1T-hafnium disulfide [P-3m1] was studied in GGA-PBEsol, where its calculated band gap Eg equals 0.90 eV. As measured, it has a band gap of 1.7 eV.
Within GGA-PBEsol, the (0001) surface of Ta2WCo9 [R-3m] (18.4 Å film) is found to have a vacuum work function of 5.04 eV.